At the PBE level, Hf3SnO8 (P-4m2) shows a computed direct gap E_g,dir of 2.635 eV.
According to HSEsol, ordered Ge₀.₇₅Si₀.₂₅ (P6₃mc, #186) (-0.8% biaxial strain in the (0001) plane) has a computed direct gap E_g,dir of 0.960 eV.
At the PBE0@PBE level, MgSiO3 (C2/m) (-3% biaxial strain in the (100) plane) shows a computed direct gap E_g,dir of 8.108 eV. In experiments on unstrained MgSiO3 (enstatite, Pbca), the band gap is 8.8 eV (300 K, normal-incidence specular reflectance).
According to LAK, WMoS₂Te₂ (P3m1, #156) has a computed direct gap E_g,dir of 1.390 eV.
According to HSE03, Sc₂Ge₂Te₅ (P3̄m1, #164) has a computed direct gap E_g,dir of 0.962 eV.
At the PBE level, tetragonal BaTiO3 (P4mm) (+2% biaxial strain in the (001) plane, other dimensions held) shows a computed direct gap E_g,dir of 2.264 eV. Measurements on unstrained BaTiO3 (tetragonal, P4mm) find a smallest direct gap of 3.13 eV (single crystal, 298 K, from k^2 extrapolation, optical absorption edge).
At the SCAN level, YSc₂N₃ (P3̄m1, #164) (-2.4% biaxial strain in the (0001) plane, other dimensions held) shows a computed direct gap E_g,dir of 1.016 eV.
At the PBEsol level, Ge₂Bi₂Te₅ (Cm, #8) (+1% biaxial strain in the (100) plane) (remark: doubtful: the gap is so narrow that the bands may be crossed or inverted) shows a computed direct gap E_g,dir of 0.196 eV.
At the LAK level, ordered Cd₀.₅Hg₀.₅Se (R3m, #160) (-3% biaxial strain in the (0001) plane, other dimensions held) shows a computed direct gap E_g,dir of 0.386 eV.
At the HSE06 level, HgZn3S3Se (P3m1) (+1% uniaxial strain along [1-100]) shows a computed direct gap E_g,dir of 1.955 eV.
At the rev-vdW-DF2 level, CdSnO2 (P4/nmm) shows a computed direct gap E_g,dir of 1.314 eV.
According to PBEsol, ScCu2InO4 (C2/m) has a computed direct gap E_g,dir of 1.333 eV.
At the B3LYP level, ordered Cd₀.₇₅Zn₀.₂₅Se (P4̄3m, #215) shows a computed direct gap E_g,dir of 1.808 eV.
According to HSE03, ordered In₀.₅Al₀.₅P (R3m, #160) (-2% biaxial strain in the (0001) plane) has a computed direct gap E_g,dir of 1.785 eV. As measured, In0.5Al0.5P (alloy, F-43m) has a smallest direct gap of 2.69 eV (film, 5 K).
At the PBE level, NaBa3BiO6 (R-3c) shows a computed direct gap E_g,dir of 2.278 eV.
At the GW (G0W0@PBE) level, NaMgAs (P4/nmm, #129) (-1.5% biaxial strain in the (001) plane) shows a computed direct gap E_g,dir of 1.750 eV.
According to HSEsol, LiBSiO₄ (I4̄, #82) has a computed direct gap E_g,dir of 9.002 eV.
At the r²SCAN+D3(BJ) level, ordered Cd₀.₅Zn₀.₅Te (P3m1, #156) shows a computed direct gap E_g,dir of 1.310 eV.
At the GLLB-SC level, CdZn3S4 (Cm) (at 12 GPa) shows a computed direct gap E_g,dir of 3.587 eV. As measured, Cd0.25Zn0.75S (alloy, P63mc) has a band gap of 3.2 eV (film, optical absorption).
At the MS2 level, HfSnO₄ (R3̄m, #166) (at 7.5 GPa) shows a computed direct gap E_g,dir of 3.235 eV.
According to HSE06, In₂Al₃Sb₂As₃ (R3m, #160) (at 2 GPa) has a computed direct gap E_g,dir of 0.389 eV.
At the HSEsol level, GaScO₃ (R3̄, #148) shows a computed direct gap E_g,dir of 6.290 eV.
At the HSE06@PBE level, GaAlAsSb (R3m, #160) shows a computed direct gap E_g,dir of 0.857 eV.
At the mBJ level, LiInTe₂ (lithium indium telluride) (R3m, #160) (+1% biaxial strain in the (0001) plane) shows a computed direct gap E_g,dir of 0.624 eV. In the lab, unstrained LiInTe2 (chalcopyrite, I-42d) shows a band gap of 1.46 eV.
At the LDA level, CsH (cesium hydride) (Pm3̄m, #221) shows a computed direct gap E_g,dir of 2.450 eV. Measurements on CsH (Fm-3m) find a band gap of 4.4 eV (at zero pressure).
According to PBE0@PBE, ordered Mo₀.₅W₀.₅O₃ (P4mm, #99) (-2.4% biaxial strain in the (001) plane, other dimensions held) has a computed direct gap E_g,dir of 2.355 eV.
According to GLLB-SC, AgGaSeS (I2₁2₁2₁, #24) (-2% biaxial strain in the (001) plane) has a computed direct gap E_g,dir of 1.783 eV. Measurements on AgGaSeS (alloy, I-42d) find a band gap of 2.33 eV (nanostructure, UV-vis absorption edge extrapolation).
At the PBE level, LuNaSSe (I4₁md, #109) shows a computed direct gap E_g,dir of 1.973 eV.
At the HSE06@PBE level, ordered AlP₀.₈As₀.₂ (I4̄, #82) (-3% biaxial strain in the (001) plane) shows a computed direct gap E_g,dir of 2.308 eV.
At the PBE level, Sn2GeSiO8 (Cmm2) (-3.6% biaxial strain in the (010) plane) shows a computed direct gap E_g,dir of 2.024 eV.
At the r²SCAN level, BiAlO₃ (R3m, #160) (+1.2% biaxial strain in the (0001) plane) shows a computed direct gap E_g,dir of 3.521 eV.
According to HSE06@PBE, SbSe₂ (C2/c, #15) (remark: doubtful: the step to a band edge, which was taken from another method's bands, may not hold here) has a computed direct gap E_g,dir of 0.673 eV.